{"formula": "Al₃B₂N₆Y", "sg": "P3m1, No. 156", "xc": "PET-MAD-S 1.6 (machine-learned potential)", "volume [Å³/atom]": 10.0}
{"formula": "Sc2YAlO6", "sg": "R3", "xc": "DFT (r2SCAN)", "remark": "doubtful: it includes the strain energy of another functional's geometry", "formation energy [eV/atom]": -3.66}
{"formula": "chalcopyrite AlLiTe₂", "case": "on the lattice of LiGaTe2", "xc": "PBE+D3(BJ)", "computed smallest direct gap [eV]": 2.333}
{"formula": "Ba₂HfP₄Zr", "sg": "P4mm, No. 99", "case": "+1% biaxial strain in the (001) plane", "xc": "DFT (PBEsol)", "strain normal to the (001) plane [%]": -0.586}
{"formula": "CoFe₂Ni", "sg": "P4/mmm, No. 123", "case": "+1% biaxial strain in the (001) plane, other dimensions held", "xc": "DFT (PBEsol)", "density of states within about 0.2 eV of the Fermi level [states/eV per atom]": 1.240, "spin polarisation near the Fermi level [%]": -73.02, "largest spin moment on one atom [μB]": 2.826}
{"formula": "rutile SnO2", "sg": "P42/mnm", "case": "+0.8% biaxial strain in the (001) plane", "xc": "DFT (PBEsol)", "strain normal to the (001) plane [%]": -0.549}
{"formula": "Se₄SnZr", "case": "atomically thin sheet", "xc": "DFT (PBE)", "work function [eV]": 5.88}
{"formula": "GaInLu₂O₆", "sg": "P-6m2, No. 187", "xc": "MACE-MPA-0+D3(BJ) (machine-learned potential)", "bulk modulus [GPa]": 163}
{"formula": "CGeSi", "sg": "Imma, No. 74", "xc": "DFT (PBEsol)", "density [g/cm³]": 4.255, "mean distance to the nearest neighbour [Å]": 2.027, "lattice constant a [Å]": 3.138, "lattice constant b [Å]": 3.711, "lattice constant c [Å]": 15.12, "mean distance from the C site to its 4 nearest neighbours [Å]": 1.937}
{"formula": "wurtzite InSb", "sg": "P6₃mc, No. 186", "case": "+1.6% biaxial strain in the (0001) plane, other dimensions held", "xc": "DFT (PBE)", "computed band gap [eV]": 0.00, "lab value": "unstrained InSb (zincblende, F-43m): band gap = 0.17 eV (300 K)"}
{"formula": "HgZnSe2", "sg": "R3m", "xc": "DFT (LDA)", "volume [Å³/atom]": 24.3}
{"formula": "Co₃PdPt₂", "sg": "P4/mmm, No. 123", "case": "+1.6% uniaxial strain along [110]", "xc": "DFT (PBEsol)", "volume [Å³/atom]": 12.9}
{"formula": "γ-HZr", "sg": "P4₂/mmc, No. 131", "case": "at 3 GPa", "xc": "DFT (PBE)", "lattice constant a [Å]": 3.198, "lattice constant c [Å]": 4.997, "density [g/cm³]": 5.993, "mean distance to the nearest neighbour [Å]": 2.029, "shortest distance from Zr to its first shell of neighbours [Å]": 2.029, "longest distance from Zr to its first shell of neighbours [Å]": 2.029, "lab value": "HZr (P42/mmc) at ambient pressure: a = 3.243, c = 4.948 Å (diffraction)"}
{"formula": "CrF₆K₂Mg", "sg": "I4/mmm, No. 139", "case": "at 5 GPa", "xc": "PBE0", "largest spin moment on one atom [μB]": 3.754}
{"formula": "S₂SiTa₂", "sg": "R-3m, No. 166", "case": "-1% biaxial strain in the (0001) plane", "xc": "PBE+D3(BJ)", "lattice constant a [Å]": 3.468, "lattice constant c [Å]": 25.88, "density [g/cm³]": 8.392, "mean distance to the nearest neighbour [Å]": 2.494, "shortest distance from Ta to its first shell of neighbours [Å]": 2.487, "longest distance from Ta to its first shell of neighbours [Å]": 2.503}
{"formula": "As₂Mg₂Sr", "sg": "P-3m1, No. 164", "xc": "HSE06@PBE", "computed smallest direct gap [eV]": 2.287}